{"formula": "cubic RbMnF3", "case": "at the r2SCAN+U geometry", "experiment": "electronic permittivity 2.09 (single crystal, infrared reflectivity at room temperature)", "xc": "r2SCAN+U with independent particles and G0W0's gap", "ε_∞": 2.19}
{"formula": "CdI2-type MnI2", "experiment": "ordered moment 4.6 μB (trigonal, for Mn, 1.3 K)", "xc": "rev-vdW-DF2", "Mn spin moment [Bohr magnetons]": 4.38}
{"formula": "chalcopyrite CuGaS2", "sg": "I-42d, #122", "experiment": "bulk modulus 94 GPa (chalcopyrite)", "xc": "r2SCAN, under hydrostatic pressure", "bulk modulus K [GPa]": 86}
{"formula": "cubic Laves phase NbCo2", "experiment": "volume 12.95 Å³/atom (diffraction)", "xc": "revPBE", "volume [Å³/atom]": 12.9}
{"formula": "spinel Co3O4", "experiment": "highest zone-centre phonon 691 cm⁻¹ (normal cubic spinel, Raman)", "xc": "r2SCAN+rVV10", "remark": "without LO-TO splitting", "ω_max(Γ) [1/cm]": 694}
{"formula": "monoclinic La2Ti2O7", "experiment": "a = 7.809, b = 5.546, c = 13.014 Å (powder diffraction, on the paper's own axes)", "xc": "optB86b-vdW", "a-axis lattice constant [Å]": 7.788, "cell parameter along the b axis [Å]": 5.549, "c [Å]": 13.038, "lattice parameter β [degrees]": 98.62}
{"formula": "Be4B", "sg": "P4/nmm, #129", "experiment": "bulk modulus 132 GPa (ceramic, contains BeO and BeB2 impurities and some porosity)", "xc": "GGA-PBE", "bulk modulus K [GPa]": 139}
{"formula": "In", "sg": "I4/mmm", "experiment": "shear modulus 3.68 GPa (A6), Young's modulus 10.8 GPa (annealed), Poisson's ratio 0.45 (tetragonal), C11 45.1 GPa (bct, single crystal, 300 K), C12 40 GPa (single crystal), C13 41.2 GPa (tetragonal, single crystal)", "xc": "vdW-DF3-opt2", "rigidity modulus μ of the isotropic aggregate [GPa]": 7.37, "aggregate Young's modulus [GPa]": 20.8, "orientation-averaged Poisson's ratio": 0.410, "second-order elastic constant C11 [GPa]": 64.8, "second-order elastic constant C12 [GPa]": 22.3, "second-order elastic constant C13 [GPa]": 32.8}
{"formula": "YNiGe3", "sg": "Cmmm, #65", "experiment": "a = 4.06, b = 21.529, c = 4.063 Å (SmNiGe3-type orthorhombic, powder XRD, on the paper's own axes)", "xc": "r2SCAN+D4", "a-axis lattice constant [Å]": 4.059, "cell parameter along the b axis [Å]": 21.435, "c [Å]": 4.066}
{"formula": "Cr5Ge3", "sg": "I4/mcm, #140", "xc": "HSE06", "ΔE_f [eV per atom]": -0.07}
{"formula": "monoclinic Li2ZrO3", "experiment": "formation enthalpy -1760.2 kJ/mol, or -3.0405 eV/atom (298.15 K)", "xc": "r2SCANh", "ΔE_f [eV per atom]": -2.98}
{"formula": "CaGeO3 perovskite", "sg": "Pnma, #62", "xc": "vdW-DF3-opt2", "second-order elastic constant C33 [GPa]": 306, "second-order elastic constant C44 [GPa]": 117, "second-order elastic constant C66 [GPa]": 135}
{"formula": "chalcopyrite CuGaSe2", "sg": "I-42d, #122", "case": "based on the r2SCAN crystal structure", "experiment": "band gap 1.69 eV (295 K, E0(A) transition)", "xc": "r2SCAN0", "calculated E_gap [eV]": 2.24}
{"formula": "ScSI", "sg": "Pmmn, #59", "case": "structure relaxed with r2SCAN+rVV10", "xc": "QSGW with the vertex", "calculated smallest direct gap [eV]": 3.33}
{"formula": "L21 Pd2HfAl", "experiment": "a = 6.367 Å (295 K, powder X-ray diffraction)", "xc": "RPBE", "a-axis lattice constant [Å]": 6.479}
{"formula": "Na2Ti2Sb2O", "sg": "I4/mmm, #139", "xc": "MS2", "Ti spin moment [Bohr magnetons]": 0.52}
{"formula": "CaSnO3", "sg": "Pnma", "experiment": "a = 3.92 Å (perovskite, cubic or pseudocubic perovskite cell, on the paper's own axes)", "xc": "LDA", "a-axis lattice constant [Å]": 5.637, "cell parameter along the b axis [Å]": 7.804, "c [Å]": 5.442}
{"formula": "Cu2O(SO4)", "sg": "C2/m, #12", "xc": "r²SCAN", "cohesive energy (E_c) [eV per atom]": 4.21}
{"formula": "K3CdB5O10", "sg": "P21/c", "experiment": "volume 13.75 Å³/atom (296 K, diffraction)", "xc": "r2SCANh", "volume [Å³/atom]": 13.4}
{"formula": "Bi7O5F11", "sg": "C2", "experiment": "band gap 4.05 eV (UV-vis diffuse reflectance)", "xc": "r²SCAN", "calculated smallest direct gap [eV]": 4.53}
{"formula": "orthorhombic ZnSb", "case": "based on the r2SCAN crystal structure", "experiment": "band gap 0.56 eV", "xc": "DD-RSH-CAM", "remark": "without spin–orbit coupling, which may invert its bands", "calculated E_gap [eV]": 0.51}
{"formula": "hübnerite (MnWO4)", "xc": "r²SCAN", "rigidity modulus μ of the isotropic aggregate [GPa]": 57.6, "aggregate Young's modulus [GPa]": 152, "orientation-averaged Poisson's ratio": 0.318, "second-order elastic constant C11 [GPa]": 202, "second-order elastic constant C12 [GPa]": 93.6, "second-order elastic constant C13 [GPa]": 107}
{"formula": "Ce15B8N25", "sg": "R-3c, #167", "xc": "r2SCANh", "ΔE_f [eV per atom]": -1.62}
{"formula": "vulcanite CuTe", "experiment": "a = 3.149, b = 4.086, c = 6.946 Å (on the paper's own axes)", "xc": "revPBE+D3", "a-axis lattice constant [Å]": 3.087, "cell parameter along the b axis [Å]": 3.968, "c [Å]": 6.629}